compound & symmetry & case & theory & remark & result & measured \\
\hline
Re2VLiO6 & R3, no. 146 & - & r²SCAN+U & - & formation energy -1.93 eV per atom & - \\
Bi2B3O10P & P1, no. 1 & - & r²SCAN & - & average discharge voltage to a 1.5 V cutoff vs. Li metal 2.64 V; specific capacity for lithium down to 1.5 V 251 mAh/g; volumetric change when discharged against lithium to a 1.5 V cut-off 18 % & - \\
CoCs2O3 & Cmcm, no. 63 & - & r²SCAN+U & - & maximum local magnetic moment 2.84 μ_B; magnetic polarization J 0.00 T; min(E_non-FM) − EFM -296 meV per magnetic atom & - \\
Rh2FeMn & Fm-3m, no. 225 & - & r²SCAN & - & net magnetization 2.27 μB per atom & - \\
FeCoNiSi & F-43m & - & r²SCAN & - & maximum local magnetic moment 2.99 μ_B; magnetic polarization J 0.00 T; abs((N_↑ − N_↓)/(N_↑ + N_↓)) at EF 0.0 %; min(E_non-FM) − EFM -17 meV per magnetic atom & - \\
AlFeSr4O8 & P4/mmm, no. 123 & - & r²SCAN & - & average volume per atom 12.9 Å³/atom & - \\
CoFeAs2 & P21/m, no. 11 & - & r²SCAN & - & net magnetization 0.00 μB per atom & - \\
MoBa3O6 & I4/m, no. 87 & - & r²SCAN & - & theoretical density 5.97 g cm⁻³; energy above the convex hull of competing phases 38 meV/atom; cohesive energy 5.65 eV per atom & - \\
SmPmN2 & R-3m, no. 166 & compare: mixture & RPBE & 4f levels left out & Eg (RPBE) 0.00 eV & - \\
Mg6ScGd & Fm-3m, no. 225 & - & r²SCAN & - & net magnetization 0.95 μB per atom & - \\
VEuO2N & P4/mmm, no. 123 & - & r²SCAN & - & K0 202 GPa & - \\
Tc2TlNaO8 & I-4, no. 82 & - & r²SCAN & - & theoretical density 4.76 g cm⁻³; cohesive energy 4.80 eV per atom & - \\
nickel indium sulfide (NiIn2S4) & P-3m1, no. 164 & - & r²SCAN+rVV10 & - & theoretical density 4.44 g cm⁻³; energy above the convex hull of competing phases 59 meV/atom; cohesive energy 3.85 eV per atom & NiIn2S4 (inverse spinel, Fd-3m): density = 4.8 g/cm³ \\
Rh3La2Si & R-3m, no. 166 & no spin & r²SCAN & - & average volume per atom 18.5 Å³/atom & - \\
iron dioxide (FeO2) & I-4, no. 82 & - & r²SCAN+U & - & net magnetization 0.33 μB per atom & - \\
Ir4Os2Hf2B & I4/mmm, no. 139 & - & r²SCAN & - & theoretical density 19.36 g cm⁻³; energy above the convex hull of competing phases 17 meV/atom; cohesive energy 7.81 eV per atom; DOS at EF 0.33 per eV per atom & - \\
BiRaO2Br & C2/m, no. 12 & - & vdW-DF3-opt2 & - & theoretical electronic band gap 3.52 eV & - \\
HgNi & Pm-3m, no. 221 & - & PBEsol & - & average volume per atom 14.7 Å³/atom & HgNi (P4/mmm): volume = 13.98 Å³/atom (diffraction) \\
BeIr3GdB & P63/mmc, no. 194 & - & r²SCAN & - & formation energy -0.73 eV per atom & - \\
YCrF6 & R-3 & - & r²SCAN & - & K0 11 GPa & - \\
AuNa5Sb2 & R-3m, no. 166 & - & r²SCAN & - & average volume per atom 27.3 Å³/atom & - \\
Ba2SiP4 & I-42d, no. 122 & - & r²SCAN & - & theoretical density 3.88 g cm⁻³; energy above the convex hull of competing phases -26 meV/atom; cohesive energy 4.14 eV per atom & - \\
iron(II) titanate (FeTiO3) & P-1, no. 2 & - & r²SCAN+U+rVV10 & - & net magnetization 0.00 μB per atom & - \\
CaSiF6 & R-3 & - & r²SCAN & - & net magnetization 0.00 μB per atom & - \\